Calculated properties

| compound | symmetry | case | method | remark | result | experiment |
|---|---|---|---|---|---|---|
| cubic SiGe7 | P-43m, no. 215 | - | PBE | - | mean atomic volume 23.5 A^3/atom | - |
| tetragonal PbTiO3 | P4mm | - | PBE+U | doubtful: it relaxed to a cell whose proportions differ from the given one's by over 8% | mean atomic volume 14.0 A^3/atom | volume 12.62 Å³/atom (298 K, diffraction) |
| tetragonal FeSrNO2 | P4/mmm, no. 123 | at a pressure of 7.5 GPa | PBEsol | - | total magnetic moment per atom 0.38 Bohr magnetons per atom | - |
| tetragonal TiHfBaSrO6 | P4/mmm, no. 123 | fixed SrBaHfZrO6 cell | PBEsol | - | hole effective mass (harmonic mean over directions) 1.468 m_e | - |
| orthorhombic KYHf2O6 (potassium yttrium hafnium oxide) | Amm2, no. 38 | at a pressure of 15 GPa | rSCAN | - | hole effective mass (harmonic mean over directions) 1.427 m_e | - |
| Nb3N2 | R-3m | on the lattice of Hf3N2 | PBE | - | average DOS within approximately ±0.2 eV of the Fermi level 0.507 states/eV per atom | - |
| trigonal Sn4C3Ge | P3m1, no. 156 | - | LDA | - | mean atomic volume 17.7 A^3/atom | - |
| CoPd3Ni2 | C2/m | -3% uniaxial strain along [001] | SevenNet-l3i5 (machine-learned potential) | - | ΔE vs. the undeformed cell 5.665 meV/atom; uniaxial stress (tension positive) -4.239 GPa | - |
| monoclinic Al3Y2BN6 | Cm, no. 8 | - | PBEsol | - | electron effective mass 0.49 m_e | - |
| rhombohedral ZnNiO2 (zinc nickel oxide) | R-3m, no. 166 | - | PBEsol | - | mean atomic volume 9.3 A^3/atom | - |
| rhombohedral GeSiCSn | R3m, no. 160 | - | PBE | - | formation energy 0.37 eV per atom | - |
| orthorhombic PbAg2GeTe4 | Ama2, no. 40 | - | AM05 | - | electron effective mass 0.34 m_e | - |
| monoclinic AsPO5 | Cc, no. 9 | - | PBE | doubtful | lattice parameter a 5.847 Å | - |
| trigonal Pd2Si3 (palladium silicide) | P-3m1, no. 164 | - | PBE | - | formation energy -0.15 eV per atom | - |
| orthorhombic Co2Si (cobalt silicide) | Pnma, no. 62 | non-spin-polarized | LDA | - | average DOS within approximately ±0.4 eV of the Fermi level 1.063 states/eV per atom | - |
| orthorhombic Nb2ZrMoO8 (niobium zirconium molybdenum oxide) | Pmm2, no. 25 | - | PBE | doubtful | average DOS within approximately ±0.4 eV of the Fermi level 0.585 states/eV per atom; degree of spin polarisation around E_F -10.46 % | - |
| tetragonal Al3P2As | I-4m2, no. 119 | - | r²SCAN | - | shear modulus (VRH average) 49.81 GPa; Hill Young's modulus E_H 125.3 GPa; elastic stiffness constant C11 162.5 GPa; elastic stiffness constant C12 32.88 GPa; elastic stiffness constant C13 63.50 GPa | - |
| cubic BaSrHf2O6 (barium strontium hafnium oxide) | Fm-3m, no. 225 | -1.2% (001) biaxial strain | HSE06@PBE | - | calculated band gap 5.44 eV | - |
| monoclinic HfGeSi2O8 | Pm, no. 6 | - | PBEsol | - | volumetric mass density 6.437 g cm⁻³; mean nearest-neighbour distance 1.837 Å; lattice parameter a 4.386 Å; b-axis lattice constant 2.867 Å; c lattice constant 8.929 Å; β angle of the conventional unit cell 90.01 ° | - |
| MgZn3O4 | P3m1 | - | r²SCAN | - | formation energy -1.98 eV per atom | - |
| HfZrS4 | P-3m1 | +4.5% biaxial strain in the (0001) plane | r²SCAN+rVV10 | - | ΔE vs. the undeformed cell 44.68 meV/atom; ⟨σ_∥⟩ (tension positive) 6.672 GPa | - |
| cuprite Cu2O | - | (001) in-plane biaxial strain of +1.5%, no out-of-plane cell relaxation | PBEsol | - | ΔE vs. the undeformed cell 4.147 meV/atom; ⟨σ_∥⟩ (tension positive) 3.704 GPa | - |
| cubic intermetallic TaNb | Pm-3m, no. 221 | - | PBEsol | - | formation energy 0.00 eV per atom | - |
| trigonal Ga6P5As | P3m1, no. 156 | - | PBE+D3 | - | mean atomic volume 21.1 A^3/atom | - |